| crystal | space group | case | functional | remark | result | experiment |
|---|---|---|---|---|---|---|
| PtS | P42/mmc | - | MACE-MPA-0 (machine-learned potential) | - | C44 18.25 GPa; ν_VRH 0.396; vL (polycrystal) 3.981 km/s; polycrystalline shear wave velocity 1.655 km/s; θD from elastic constants 208.6 K | - |
| Hf3S5Se | #157 | two-dimensional structure, 1 layer thick | PBE | - | valence band maximum below the vacuum level 6.37 eV | - |
| N2TaV | #174 | - | PBE | - | electronic DOS in a window of about ±0.4 eV centered on the Fermi energy 0.231 states/eV per atom | - |
| BiSbSc2Se2Te4 | - | two-dimensional structure | PBE | doubtful | valence band maximum below the vacuum level 5.28 eV | - |
| MoNbS4 | #12 | two-dimensional structure, 1 layer thick | PBE+D3(BJ) | - | mean distance to the closest neighbouring atom 2.422 Å; height difference Δz between the highest and lowest atoms 3.140 Å; a-axis lattice constant 3.243 Å; cell parameter along the b axis 5.623 Å | - |
| fcc Co | - | (110) surface, film 6.2 angstroms in thickness | PBE | - | WF 4.50 eV | Co (fcc, Fm-3m): work function 5 eV |
| BiIn | - | (100) thin film, approx. thickness 10 Å, P instead of the outermost Bi | PBE | - | calculated electronic band gap 0.00 eV | - |
| SSeTi | #156 | two-dimensional structure, 1 layer thick | PBE+D3(BJ) | - | formation energy per atom -1.17 eV atom⁻¹ | - |
| InN4Sc2Y | #166 | - | PET-OMat-S (machine-learned potential) | - | VRH shear modulus G 105.4 GPa; polycrystalline Young's modulus (Hill) 262.8 GPa; C11 337.2 GPa; C12 103.4 GPa; C13 86.25 GPa; C33 331.1 GPa | - |
| FeB-type NiY | - | (010) surface, film 6.1 angstroms in thickness | r2SCAN | - | WF 3.52 eV | - |
| MnNiZn2 | #123 | (110) surface, film 7.4 angstroms in thickness | PBE | - | electronic DOS in a window of about ±0.2 eV centered on the Fermi energy 0.672 states/eV per atom; spin polarization around the Fermi energy -27.08 %; largest atomic spin magnetic moment 3.112 μ_B | - |
| Fe2PdPt | #123 | - | PBE | - | volume 13.9 Å3/atom | - |
| MgO3Zn2 | #156 | In_Zn center (site 4 of 4), 1 out of 12 | PBEsol | - | a-axis lattice constant 3.281 Å; unit-cell parameter c 15.63 Å; mean dopant-site bond length (CN = 4) 2.109 Å; atomic volume change ΔΩ/Ω0 2.411 % | - |
| TeZn | #186 | - | LDA | doubtful: it includes the strain energy of another functional's geometry | formation energy per atom -0.22 eV atom⁻¹ | TeZn (F-43m): formation enthalpy -120 kJ/mol (298 K, thermochemical tables) |
| Cu4Pd3Zr | #229 | - | PBE | - | electronic DOS in a window of about ±0.4 eV centered on the Fermi energy 0.436 states/eV per atom | - |
| GePdPt7Si7 | #6 | Ge_Pt× center (site 3 of 5), supercell of 32 atoms | PBEsol | - | electronic DOS in a window of about ±0.4 eV centered on the Fermi energy 0.286 states/eV per atom | - |
| 8H-SZn | - | - | PBEsol | - | a-axis lattice constant 3.789 Å; unit-cell parameter c 24.79 Å | a = 3.82, c = 24.96 Å (8H) |
| BrCaCl5Rb2Sn | #38 | - | PBEsol | - | theoretical density 2.961 g/cm^3; mean distance to the closest neighbouring atom 2.847 Å; a-axis lattice constant 5.398 Å; cell parameter along the b axis 10.85 Å; unit-cell parameter c 11.24 Å; mean separation ⟨d⟩ between calcium and its 6 closest neighbors 2.711 Å | - |
| C2Ta3W | #156 | Ti_Ta center (site 2 of 3), 1 out of 12 | PBEsol | doubtful: the average over energy may be far from the value at the Fermi level itself, and can even change the other way | electronic DOS in a window of about ±0.4 eV centered on the Fermi energy 0.317 states/eV per atom | - |
| TaNbRu2 | P4/mmm | (110) surface, 4.3 Å film | PET-MAD-S 1.6 (machine-learned potential) | - | surface energy σ 2.58 J/m² | - |
| bcc Au | - | (110) surface, film 9.2 angstroms in thickness | PBE+D3(BJ) | - | electronic DOS in a window of about ±0.2 eV centered on the Fermi energy 0.307 states/eV per atom | - |
| Co2Si2Zr | #139 | (100) surface, film 5.6 angstroms in thickness | PBEsol | - | mean distance to the closest neighbouring atom 2.322 Å; slab thickness between the outermost nuclei 3.982 Å; shortest interatomic distance 2.171 Å | - |
| tetragonal perovskite O3PbTi | - | Ga_Pb center, with 12.5% gallium | HSE06 | doubtful | calculated widest band gap in the vicinity of the Fermi level 1.558 eV | - |
| NiPtSi | #216 | (110) surface, film 5.8 angstroms in thickness | MACE-MPA-0 (machine-learned potential) | - | surface energy σ 1.49 J/m² | - |